Computed values

Crystal, Symmetry, Case, Theory, Remark, Result, experimental value
CsCl-type RhAl, -, -1% biaxial strain in the (110) plane, rev-vdW-DF2, without LO-TO splitting, maximum zone-center phonon frequency (no LO-TO splitting) 295 cm⁻¹, -
TiCoBi, F-43m, -, r2SCAN meta-GGA, -, direction-averaged hole mass mh (harmonic mean) 0.620 m_0; G_Hill 62.05 GPa; aggregate Young's modulus Y (VRH) 161.6 GPa; C11 248.7 GPa; C12 80.02 GPa, -
Mg2AgGaTe4, I-42m, -, r2SCAN meta-GGA, -, lattice parameter a 6.429 Å; lattice parameter c 12.46 Å; ρ 4.750 g/cm3; average distance from each atom to its closest neighbor 2.698 Å, -
NiRhAl2, P4/mmm, -, AM05, without LO-TO splitting, maximum zone-center phonon frequency (no LO-TO splitting) 367 cm⁻¹, -
α-quartz GeO2, P3121, +1.5% biaxial strain in the (0001) plane, r2SCAN meta-GGA, without LO-TO splitting, maximum zone-center phonon frequency (no LO-TO splitting) 947 cm⁻¹, unstrained GeO2 (P3121): highest zone-centre phonon 960 cm⁻¹ (Raman)
Li2SiSe3, Cc, -, GGA-PBEsol, -, static dielectric constant ε0 7.8, -
Cd3S2Se, Cmc21, -, r2SCAN0, -, computed min. direct gap 2.921 eV, -
W3Cr, Cmmm, -, r2SCAN meta-GGA, -, atomic volume 14.9 Å³/atom, -